Simulation summary

formula  symmetry  system  theory  remark  result  measured
orthorhombic VCoSi  Amm2, No. 38  -  GGA-PBEsol  -  largest Co–ligand distance in the first coordination shell 2.716 Å  -
GaAlSb2  Cm  +2.4% uniaxial strain along [100]  PET-OMAD-S (machine-learned potential)  -  mean atomic volume 29.2 Å^3/atom  -
orthorhombic Ni4InGaSn2  Pmmm, No. 47  -  GGA-PBEsol  -  computed energy band gap 0.00 eV  -
tetragonal KLaZr2O6  I-42m, No. 121  under biaxial strain of -2.4% in the (001) plane  HSE06@PBE  doubtful: the pseudopotential, basis or grid may have caused an error  computed direct band gap 5.937 eV  -
monoclinic InGa4AlN6  Cm, No. 8  under biaxial strain of +1% in the (010) plane  PET-OMat-S (machine-learned potential)  -  mean atomic volume 12.4 Å^3/atom  -
tetragonal AgSi2  I4/mcm, No. 140  -  GGA-PBE  -  density of states N(E) averaged over approximately EF ± 0.2 eV 0.415 states/eV per atom  -
orthorhombic ZnGeO2  Cmc2_1, No. 36  under 1.5 GPa pressure  rev-vdW-DF2  -  largest Ge–ligand distance in the first coordination shell 1.892 Å; relative change in volume ΔV/V0 -1.591 %  -
cubic NbTiIr4  F-43m, No. 216  cell parameters taken from ZrTiIr4  GGA-PBEsol  -  ⟨dNN⟩ 2.718 Å; Nb-site bond length averaged over the 16 nearest neighbours 3.052 Å  -
tetragonal ZnSn3O4  P4mm, No. 99  -  MACE-MPA-0+D3(BJ) (machine-learned potential)  -  wavenumber of the lowest-lying optical phonon at the Brillouin zone centre (negative if imaginary) 19.19 cm-1  -
alpha-NiS  P6_3/mmc, No. 194  under biaxial strain of +2.4% in the (11-20) plane, other dimensions fixed  GGA-PBE  -  computed energy band gap 0.00 eV  unstrained NiS (hexagonal NiAs-type, low-temperature phase, P63/mmc): band gap = 0.15 eV (single crystal, optical reflectivity)
tetragonal VAu4  I4/m, No. 87  under biaxial strain of +1.2% in the (110) plane  GGA-PBE  -  density of states N(E) averaged over approximately EF ± 0.2 eV 0.902 states/eV per atom; DOS spin polarization near EF 64.63 %; max. atomic spin moment ms 1.915 μB; E_strain 2.264 meV/atom; mean in-plane normal stress in the tension-positive convention 1.804 GPa  unstrained VAu4 (I4/m): ordered moment = 1 μB (for V, pulsed-field magnetization)
orthorhombic GaB2P3  Cmc2_1, No. 36  -  GGA-PBE  doubtful: the gap is so narrow that the bands may be inverted  electron band mass 0.36 mₑ  -
Ge3BiSb5Te12  -  sheet  GGA-PBEsol  -  computed direct band gap 0.917 eV  -
tetragonal MgLa2Ni2  P4/mbm, No. 127  under biaxial strain of -1% in the (001) plane  GGA-PBEsol  doubtful  density of states N(E) averaged over approximately EF ± 0.2 eV 0.729 states/eV per atom; E_strain 0.692 meV/atom  -
trigonal Mg2ZnO3  P-3m1, No. 164  -  GGA-PBEsol  without LO-TO splitting  ω_max(Γ) 611 cm-1  -
PtCoNi2Si4  Pm  -1.6% uniaxial strain along [010]  GGA-PBEsol  -  mean atomic volume 12.5 Å^3/atom  -
MoReS4  -  sheet  GGA-PBEsol  -  WF 4.54 eV  -
TaSTe  P-6m2  -  PBE+D3(BJ)  -  density 8.760 g/cm^3; ⟨dNN⟩ 2.640 Å; lattice parameter a 3.377 Å; c-axis lattice parameter 13.07 Å; Ta-site bond length averaged over the 6 nearest neighbours 2.640 Å  -
rhombohedral MgGa2O4  R3m, No. 160  -  r²SCAN  -  mean atomic volume 10.2 Å^3/atom  -
cubic EuPdCdCu  F-43m, No. 216  -  GGA-PBE  -  magnetic moment 1.76 μB/atom  -
cubic Ca2AuN  Fm-3m, No. 225  -  MACE-MPA-0 (machine-learned potential)  without LO-TO splitting  ω_max(Γ) 214 cm-1  -
monoclinic HfSiO4  P2, No. 3  -  vdW-DF-cx  doubtful: it includes the strain energy of another functional's geometry  formation energy from the elements -2.99 eV/atom  HfSiO4 (I41/amd): formation enthalpy = -2050 kJ/mol (powder, 298 K, drop solution calorimetry)
rhombohedral ZrMoCSi  R3m, No. 160  -  GGA-PBEsol  -  density of states N(E) averaged over approximately EF ± 0.2 eV 0.447 states/eV per atom; mean magnitude of the group velocity on the Fermi surface 3.268 10⁵ m/s  -
In2AsP  P-4m2  -2.4% biaxial strain in the (001) plane  PET-OMAD-S (machine-learned potential)  -  wavenumber of the lowest-lying optical phonon at the Brillouin zone centre (negative if imaginary) 55.34 cm-1  -